DFT results

When AlBN$_{2}$ in I-42d, #122 is calculated with HSE06, the calculated band gap is 4.12 eV.

We ran Boltzmann equation in r2SCAN+rVV10, with Ag's mass set to 197 on AgCuBeSnTe$_{4}$ in I-4, #82 (temperature: 300, mass of: Ag, mass: 197.0) and found that its share of the lattice thermal conductivity that is tunnelling between modes at 300 K by the Boltzmann equation in r2SCAN, with one element's mass changed is 1.65 %, its share of the heat-carrying phonons' scattering that is by four-phonon collisions at 300 K by the Boltzmann equation in r2SCAN, with one element's mass changed is 16.8 %, its free path beyond which half of the heat is carried at 300 K by the Boltzmann equation in r2SCAN, with one element's mass changed is 201.6 nm, its lattice thermal conductivity along a at 300 K by the Boltzmann equation in r2SCAN, with one element's mass changed is 3.41 W/(m K), its lattice thermal conductivity along b at 300 K by the Boltzmann equation in r2SCAN, with one element's mass changed is 3.41 W/(m K) and its lattice thermal conductivity along c at 300 K by the Boltzmann equation in r2SCAN, with one element's mass changed is 2.86 W/(m K).

When Te$_{2}$Se in C2, #5 is calculated with r2SCAN+D3, the volume is 31.5 Å³/atom.

When a Sr$_{2}$Si$_{5}$N$_{8}$(100) slab in Pmn2$_{1}$, #31 is calculated with r²SCAN, the ionization energy is 5.41 eV.

When MoTc$_{2}$C$_{2}$ in P6$_{3}$/mmc, #194 is calculated with time-dependent LDA, the main peak of electron energy loss by TDDFT is 28.4 eV.

We ran r²SCAN on Na$_{7}$Sr$_{8}$Mg$_{9}$ in P-3m1, #164 and found that its shear modulus is 10 GPa and its Young's modulus is 26 GPa.

We ran r²SCAN on a Na$_{2}$Pd$_{5}$P$_{3}$(201) slab in C2/c, #15 and found that its work function is 3.43 eV.

We ran HSE06+D3 on SnSb$_{2}$F$_{12}$ in Pa-3, #205 and found that its formation energy is -2.34 eV/atom.

When the (100) surface of CdSb2 in Pna21 is calculated with r2SCAN+rVV10, the ionization energy is 4.58 eV.

We ran r²SCAN on Cu2Si2As3P in C2, #5 and found that its spin polarisation of the current, negative for the minority spin is 0.00 %, its lowest plasma frequency of any direction is 3.55 eV, its highest plasma frequency of any direction is 3.67 eV, its resistivity times mean free path is 18.4 10⁻¹⁶ Ω m², its resistivity times mean free path, along the best axis is 17.7 10⁻¹⁶ Ω m² and its resistivity times mean free path, along the worst axis is 19.4 10⁻¹⁶ Ω m².

We ran r²SCAN on Dy3PaNi4B16 in I-4m2 and found that its highest vibration at Γ, without the longitudinal shift is 1130 cm⁻¹, its lowest optical vibration is 110 cm⁻¹ and its root-mean-square frequency of the vibrations is 552 cm⁻¹.

When NaDyS2 in R-3m is calculated with r2SCAN+rVV10 (remark: 4f moments left out), the net magnetic moment is 0.00 μB/atom.

We ran r²SCAN on Al6O3N4 in P63/mmc and found that its net magnetic moment is 0.00 μB/atom.

We ran HSE06 on FeRuP$_{8}$ in C2, #5 and found that its calculated band gap is 1.82 eV.

We ran r²SCAN on Bi2Rh2O7 in Fd-3m and found that its density is 9.00 g/cm³, its energy above competing phases is -3 meV/atom, its cohesive energy is 4.32 eV/atom and its states at Fermi level is 0.45 per eV per atom.

We ran r²SCAN on L12 VCo$_{3}$ and found that its net magnetic moment is 0.46 μB/atom.

We ran GGA-PBEsol on GeSeS in I-42d, #122 and found that its density is 2.03 g/cm³ and its energy above competing phases is 24 meV/atom. Measurements on GeSeS (α) find a density of 4 g/cm³.

We ran r²SCAN on Co$_{2}$Si in Fm-3m, #225 and found that its volume is 11.9 Å³/atom. As measured, Co2Si (Pnma) has a volume of 10.89 Å³/atom (diffraction).

We ran HSE06+D3 on NaSiN in R3m, #160 and found that its net magnetic moment is 0.00 μB/atom.

When a SrIr$_{2}$Sb$_{2}$(201) slab in P4/nmm, #129 is calculated with r²SCAN, the surface energy is 0.79 J/m2.

When the (22-1) surface plane of KNa$_{4}$(CN$_{2}$)$_{2}$(N$_{3}$) in C2/m, #12 is calculated with r²SCAN, the surface energy is 0.66 J/m2.

When Cs2Cd3Te4 in Ibam (temperature: 300) is calculated with HSE06, the lattice thermal conductivity along c at 300 K by the Boltzmann equation in HSE06 is 0.23 W/(m K).

When CuGeO$_{3}$ in Pnma, #62 is calculated with r2SCAN+U, the density is 5.43 g/cm³ and the energy above competing phases is 111 meV/atom. As measured, CuGeO3 (Pmma) has a density of 5.11 g/cm³.

When MgCu2 in P63/mmc is calculated with r²SCAN, the width of the hyperbolic range of photon energy is 0.00 eV, the chroma C* is 8, the lightness L* is 91, the redness a* is 0.00, the yellowness b* is 8 and the least plasma energy over polarisations is 6.16 eV.